PET-OMAD-S (machine-learned potential) predicts that hexagonal AlCdZr4 (P-6m2) (remark: without LO-TO splitting) has a highest zone-center phonon frequency of 282 cm-1.
PET-OMat-S (machine-learned potential) predicts that cubic CrV (Pm-3m) (remark: without LO-TO splitting) has a highest zone-center phonon frequency of 313 cm-1.
Experimentally, ZrO2 (monoclinic, P21/c) at ambient pressure has a highest zone-centre phonon of 753 cm⁻¹ (powder, Raman spectroscopy). DFT (LDA) predicts that cubic ZrO2 (Fm-3m) (at 8 GPa) (remark: without LO-TO splitting) has a highest zone-center phonon frequency of 613 cm-1.
LDA+SOC gives trigonal GeSi2Sn (P3m1) (at a pressure of 4 GPa) (remark: without LO-TO splitting) a highest zone-center phonon frequency of 476 cm-1.
SevenNet-l3i5 (machine-learned potential) gives NaLiY2S4 (Cm) (remark: without LO-TO splitting) a highest zone-center phonon frequency of 316 cm-1.
Experimentally, MoS2 (P63/mmc) has a highest zone-centre phonon of 470 cm⁻¹ (300 K, infrared reflectivity). vdW-DF-C09 gives 3R-MoS2 (remark: without LO-TO splitting) a highest zone-center phonon frequency of 462 cm-1.
PBE+D3(BJ) predicts that α-OPb (P4/nmm) ((001) biaxial strain, ε = -1.5%) (remark: without LO-TO splitting) has a highest zone-center phonon frequency of 418 cm-1.
SevenNet-0 (machine-learned potential) predicts that tetragonal HfO6Pb2Zr (P4/mmm) (remark: without LO-TO splitting) has a highest zone-center phonon frequency of 785 cm-1.
Experiment gives SeZn (zincblende, F-43m) a highest zone-centre phonon of 207 cm⁻¹ (Raman scattering). DFT-r2SCAN predicts that 2H-SeZn (remark: without LO-TO splitting) has a highest zone-center phonon frequency of 214 cm-1.
Experiment gives Te (P3121) a highest zone-centre phonon of 141.2 cm⁻¹ (powder, Raman). PBE+D3(BJ) gives trigonal Te (P3121) (remark: without LO-TO splitting) a highest zone-center phonon frequency of 127 cm-1.
SCAN predicts that Ba3S2Se (P-6m2) (remark: without LO-TO splitting) has a highest zone-center phonon frequency of 234 cm-1.
Experimentally, unstrained BN (hexagonal layered (h-BN), P63/mmc) has a highest zone-centre phonon of 1365 cm⁻¹ (powder, Raman spectroscopy). DFT-PBEsol gives w-BN (P6_3mc) ((0001) biaxial strain, ε = -3%) (remark: without LO-TO splitting) a highest zone-center phonon frequency of 1163 cm-1.